| Compound | Space group | Theory | Result | experiment |
|---|---|---|---|---|
| L12 Ni3Fe | - | optB86b-vdW | density of states within about 0.2 eV of the Fermi level 0.783 states/eV per atom; mean Fermi velocity 3.061 10⁵ m/s; spin polarisation near the Fermi level -61.25 %; shear modulus (Hill average) 102.0 GPa; Young's modulus (Hill average) 263.4 GPa; elastic constant C11 295.9 GPa | C11 246 GPa (298 K) |
| Li4V3Cr5O16 | Cm | DFT-r2SCAN | largest spin moment on one atom 2.920 μB | - |
| TiO2 | P3121 | rigid-ion Morse (force field) | volume 19.2 Å³/atom | TiO2 (P42/mnm): volume 10.39 Å³/atom (diffraction) |
| Al2NP | P3m1 | DFT (LDA) | formation energy -0.81 eV/atom | - |